Computed values

formula & space group & system & method & V/N [Å3/atom] & lab value \\
\hline
MgMnTe2 & P3m1 & - & PET-OMat-S (machine-learned potential) & 33.4 & - \\
CGe4Si3 & Cm & (001) biaxial strain, ε = -3.6% & PET-MAD-S 1.6 (machine-learned potential) & 17.8 & - \\
AgCl4In & R-3m & - & PET-OMat-S+D3(BJ) (machine-learned potential) & 23.5 & - \\
AlGa3In2Sb6 & Pmm2 & - & PET-MAD-S 1.6 (machine-learned potential) & 31.0 & - \\
GaBAl4N6 & Cm & - & DFT (LDA) & 9.6 & - \\
beta-Zn2V2O7 & C2/m & -2.4% uniaxial strain along [100] & DFT (PBEsol) & 11.9 & unstrained Zn2V2O7 (C2/m): volume 12.71 Å³/atom (diffraction) \\
ordered LiCl0.75Br0.25 & Cmmm & -3% [100] uniaxial strain & PET-OMAD-S (machine-learned potential) & 16.9 & - \\
Cr4InMn & P6_3mc & - & DFT (PBE) & 13.4 & - \\
CCa2Si3 & R32 & +2.4% [1-100] uniaxial strain & PET-MAD-S 1.6 (machine-learned potential) & 17.8 & - \\
simple cubic Bi & Pm-3m & at 0.5 GPa & RPBE & 36.0 & Bi (R-3m) at ambient pressure: volume 35.38 Å³/atom (diffraction) \\
aluminum & R-3c & - & DFT (PBE) & 17.0 & Al (Fm-3m): volume 16.60 Å³/atom (diffraction) \\
Nb2CN & Imm2 & +1.5% biaxial strain in the (010) plane & DFT (PBE) & 11.5 & - \\